Calculated properties

Task: estimate the SevenNet-0+D3(BJ) (machine-learned potential) result for cadmium monosulfide (CdS) (space group P6_3mc).
Answer: V/N 25.3 Å3/atom
When CdS (F-43m) is measured, the volume is 24.81 Å³/atom (diffraction).